{"formula": "marcasite FeTe2", "xc": "optB86b-vdW", "m_spin(Fe) [μ_B]": 0.00}
{"formula": "monoclinic Cu2O(SO4)", "sg": "C2/m", "xc": "optB86b-vdW", "m_spin(Cu) [μ_B]": 0.49, "expt.": "ordered moment = 0.86 μB (monoclinic dolerophanite, for Cu, 1.5 K, neutron powder diffraction)"}